| Crystal | Space group | System | experimental value | Functional | Calculated electronic band gap [eV] |
|---|---|---|---|---|---|
| CdLi₆O₄ | P4₂/nmc | in the unit cell of Li₆ZnO₄ | - | PBEsol+U | 3.15 |
| orthorhombic AgF₂ | - | uniaxial strain ∥ [100]: -3% | unstrained AgF2 (alpha-AgF2, Pbca): band gap 2.2 eV (ceramic, spectroscopic ellipsometry) | LAK | 0.00 |
| Al₂InN₃ | P3m1 | under biaxial strain of -1.5% in the (0001) plane | - | GW (G0W0@PBE) | 2.02 |
| chalcopyrite AgGaS2 | I-42d | - | band gap 2.64 eV (chalcopyrite, 298 K, direct) | HSE06@PBE | 2.13 |
| Li2PNO2 | Cmc21 | - | - | HSE06@PBE | 7.45 |
| ordered In₀.₅Sc₀.₅N | P3m1 | - | - | GW (G0W0@PBE) | 2.04 |
| 1T-HfS₂ | P-3m1 | - | band gap 2.0 eV (indirect) | GW (G0W0@PBE) | 1.79 |
| Sn₂Cu₂AuAg₃ | Amm2 | external pressure of 5 GPa | - | PBEsol | 0.00 |